SrSc2O4 (Cmcm)
functional: r²SCAN
atomic volume: 12.6 Å³ per atom

Lu₂V₂O₇ (C2/m, no. 12)
functional: r²SCAN
atomic volume: 13.8 Å³ per atom

GdMgCu4 (F-43m)
functional: r²SCAN
atomic volume: 15.5 Å³ per atom

LiIrO₃ (Pmma, no. 51), spin polarisation off
functional: r²SCAN
atomic volume: 10.3 Å³ per atom

Bi₇GaV₂₄O₇₂ (C2, no. 5)
functional: r²SCAN
atomic volume: 14.9 Å³ per atom

Co₃Al₂Si (P4/mmm, no. 123)
functional: r²SCAN
atomic volume: 11.0 Å³ per atom

KSrTa₂O₆ (P4/mmm, no. 123)
functional: PBEsol
atomic volume: 12.8 Å³ per atom

Ba3Te2O9 (P63/mmc)
functional: r²SCAN
atomic volume: 15.3 Å³ per atom
experimental value: volume = 15.19 Å³/atom (diffraction)

Ba8Ta7ReO16N8 (P4mm)
functional: r²SCAN
atomic volume: 14.1 Å³ per atom

gray As
functional: r2SCAN+D4
atomic volume: 22.1 Å³ per atom
experimental value: volume = 21.33 Å³/atom (78 K, diffraction)

Th2HgC (R3m)
functional: r²SCAN
atomic volume: 24.3 Å³ per atom

Ag32O15 (P-43m), no spin
functional: r²SCAN
atomic volume: 17.8 Å³ per atom

ZrWO₄ (P2/c, no. 13)
functional: r2SCAN+rVV10
atomic volume: 11.9 Å³ per atom

Y₃MgZn₄ (R3̄m, no. 166)
functional: r²SCAN
atomic volume: 21.4 Å³ per atom

K₂(NO₂)(NO₃) (Cm, no. 8)
functional: r2SCAN+rVV10
atomic volume: 15.3 Å³ per atom

Zr₁₀Al₆N (P3̄1m, no. 162), spin polarisation off
functional: r²SCAN
atomic volume: 19.5 Å³ per atom

HfTi₅N₅ (Cm, no. 8)
functional: r²SCAN
atomic volume: 10.7 Å³ per atom

HgIn₄Te₃ (P2/c, no. 13)
functional: r2SCAN+rVV10
atomic volume: 29.4 Å³ per atom

CaEuN₂ (C2/m, no. 12)
functional: r2SCAN+rVV10
atomic volume: 16.4 Å³ per atom

PrLu₈Y₇O₁₆(O₂)₈ (Cm, no. 8)
functional: r²SCAN
atomic volume: 12.6 Å³ per atom

Ca₇Ga₃N₂ (Cmmm, no. 65)
functional: r2SCAN+rVV10
atomic volume: 22.8 Å³ per atom

brookite (TiO₂)
functional: r2SCANh
atomic volume: 10.6 Å³ per atom
experimental value: volume = 10.72 Å³/atom (diffraction)

Mg15ZnNb32O96 (C2)
functional: r²SCAN
atomic volume: 11.3 Å³ per atom

rhombohedral LaOF
functional: r²SCAN
atomic volume: 15.9 Å³ per atom
experimental value: volume = 15.96 Å³/atom (diffraction)

SrPt3O6 (Cmmm)
functional: r²SCAN
atomic volume: 12.4 Å³ per atom

NaBa₄Ga₂B₈O₁₈Br₃ (P4₂nm, no. 102)
functional: r²SCAN
atomic volume: 14.4 Å³ per atom

HfPtZn₂ (Cmcm, no. 63)
functional: r²SCAN
atomic volume: 16.1 Å³ per atom

Yb₅Si₃ (P6₃/mcm, no. 193)
functional: r²SCAN
atomic volume: 25.2 Å³ per atom

ikunolite (Bi4S3) (R-3m)
functional: r2SCAN+rVV10
atomic volume: 28.5 Å³ per atom
experimental value: volume = 27.83 Å³/atom (diffraction)

Zr₃GeMo₈O₃₂ (C2, no. 5), spin polarisation off
functional: r2SCANh
atomic volume: 12.7 Å³ per atom

orthorhombic perovskite BiInO₃ (Pna2₁, no. 33)
functional: HSE06
atomic volume: 14.2 Å³ per atom
experimental value: volume = 13.99 Å³/atom (diffraction)

La₇Ag₈GaO₁₆ (Cm, no. 8)
functional: B3LYP
atomic volume: 19.3 Å³ per atom